First-principles data

At the OFR2 level, TiSnTe in P4/nmm shows a density of states N(E) averaged over approximately EF ± 0.2 eV of 0.385 states/eV per atom.
According to DFT (PBEsol), GdGeO in No. 12 has a ΔHf of -2.25 eV/atom.
Experiment gives ZnO2 (Pa-3) a band gap of 4.6 eV (nanostructure, optical absorption). At the DFT-LDA level, zinc peroxide (ZnO2) in No. 205 shows a calculated Eg of 2.19 eV.
At the DFT-LDA level, Ge2SeTe in No. 160 (+3% strain applied along the [1-100] axis) shows a lowest zone-centre optic mode frequency (negative when imaginary) of 57.26 cm-1.
In the lab, unstrained Ba3V2O8 (R-3m) shows a band gap of 3.8 eV (powder, diffuse reflectance). According to HSE06 hybrid DFT, gurimite (barium orthovanadate) (+1.5% strain applied along the [1-100] axis) has a calculated smallest direct gap of 5.537 eV.
According to HISS, CrB-type strontium monosilicide has a density of states N(E) averaged over approximately EF ± 0.2 eV of 0.220 states/eV per atom.
According to DD-RSH-CAM, GeSSe in No. 14 has a calculated Eg of 3.46 eV.
According to HSE06 hybrid DFT, RaInO6I in No. 149 has a ΔHf of -1.42 eV/atom.